First-principles data

With LDA, we obtain for Ca2 Cu1 Li1 O4 [P4/mmm] a calculated band gap of 0.26 eV.

Calculations on Ag2ScAlO4 [P2/m] (3 + 3 superlattice) with AK13 yield a calculated band gap of 2.31 eV.

With PBEsol, we obtain for TaNb2In [P2/c] (2 + 2 superlattice) a volume of 19.1 Å³/atom.

Calculations on Co4 Ge1 Mn2 Si1 [P4/mmm] (periodic 1/1 multilayer) with PBEsol yield a shear modulus (Hill average) of 109.9 GPa, a Young's modulus (Hill average) of 285.3 GPa, a Poisson's ratio (Hill average) of 0.298, a longitudinal speed of sound in a polycrystal of 6.741 km/s, a transverse speed of sound in a polycrystal of 3.615 km/s and an elastic Debye temperature of 540.2 K.

With r2SCAN+D3(BJ), we obtain for B8 aluminium arsenide a density of states within about 0.4 eV of the Fermi level of 0.189 states/eV per atom.

With RPA@PBEsol, we obtain for D03-ordered triiron aluminide (remark: doubtful: it includes the strain energy of another functional's geometry) a formation energy of -0.15 eV/atom. As measured, it has a formation enthalpy of -78 kJ/mol, or -0.202 eV/atom (assessed experimental data).

Calculations on Ga1 O1 P1 Zn1 [Pmc2₁] with MACE-MPA-0 (machine-learned potential) yield a shear modulus (Hill average) of 34.35 GPa, a Young's modulus (Hill average) of 92.08 GPa, a highest zone-centre vibration of the computed cell of 397.2 cm⁻¹, a Poisson's ratio (Hill average) of 0.340, a longitudinal speed of sound in a polycrystal of 5.502 km/s and a transverse speed of sound in a polycrystal of 2.708 km/s.

With PBEsol, we obtain for LuNbCo4 [F-43m] a density of states within about 0.4 eV of the Fermi level of 1.263 states/eV per atom.

With HSE12, we obtain for chalcopyrite zinc tin diarsenide a calculated band gap of 0.96 eV. When it is measured, the band gap is 0.73 eV (chalcopyrite, 300 K).

Calculations on Mg1 Pd3 [Pmmn] with HSE06 yield a density of states within about 0.4 eV of the Fermi level of 0.355 states/eV per atom.

With PBEsol, we obtain for Mn1 P2 W1 [P6₃/mmc] a net magnetic moment of 0.38 μB/atom.

With PET-MAD-S 1.6 (machine-learned potential), we obtain for chalcopyrite copper gallium ditelluride a volume of 27.4 Å³/atom.

Calculations on La2Y2GePTe2 [Cmmm] (1 + 1 superlattice) with r²SCAN yield a density of states within about 0.4 eV of the Fermi level of 0.279 states/eV per atom.

With BEEF-vdW, we obtain for Mn3 Ni1 [P6̄m2] a density of states within about 0.4 eV of the Fermi level of 1.442 states/eV per atom.

With HSE06, we obtain for Pd6CuAuIn2 [P-1] (2 + 2 superlattice) a formation energy of -0.51 eV/atom.

Calculations on Ag1 Au1 Ti2 [Pmm2] (periodic 3/3 multilayer) with PBEsol+SOC yield a density of states within about 0.4 eV of the Fermi level of 1.048 states/eV per atom and a largest orbital moment on one atom, in size of 0.006 μB.